Simulation summary

Ca2HfZr3Ir4 in C222; r²SCAN; volume: 22.3 Å³ per atom
Sc6Al2O in Fm-3m; PBEsol; volume: 18.6 Å³ per atom
Ga6 In1 P4 Sb3 in #8; MACE-MPA-0 (machine-learned potential); volume: 25.2 Å³ per atom
Cl4 Pb1 Tl2 in #12; PBEsol; volume: 33.7 Å³ per atom
Ag1 Au1 Hf8 Rh2 in #139, -2% (110) biaxial strain; PET-MAD-S 1.6 (machine-learned potential); volume: 19.2 Å³ per atom
Ac2 Lu2 S1 Te5 in #8, -0.8% (010) biaxial strain; r²SCAN; volume: 32.6 Å³ per atom
Ga3Al2N4P in R3m; HSE12; volume: 12.4 Å³ per atom
Ge2 S2 Sn1 Te2 in #8; HSE06; volume: 26.4 Å³ per atom
Co1 Cu1 Hf1 Si2 in #119; HSE06; volume: 13.6 Å³ per atom
Al1 As2 Ga3 Sb2 in #156, -2% (112̄0) biaxial strain; PBEsol; volume: 24.9 Å³ per atom
C1 Cd1 N2 in #122, -1.5% (100) biaxial strain; r²SCAN; volume: 16.7 Å³ per atom [experiment: unstrained C1 Cd1 N2 (R-3m): volume = 13.10 Å³/atom (diffraction)]
Al1 Cu2 Nb1 in #194; r²SCAN; volume: 14.2 Å³ per atom
Ba2ZnSeO6 in Fm-3m, +1.2% biaxial strain in the (001) plane; PET-MAD-S 1.6+D3(BJ) (machine-learned potential); volume: 12.6 Å³ per atom
Br3 Cl1 Sr4 Te2 in #8; r2SCAN+rVV10; volume: 34.2 Å³ per atom
ZrPd2 in I4/mmm; PBEsol; volume: 16.7 Å³ per atom
C4F12P2 in P-1; r2SCAN+D3(BJ) (remark: doubtful); volume: 13.4 Å³ per atom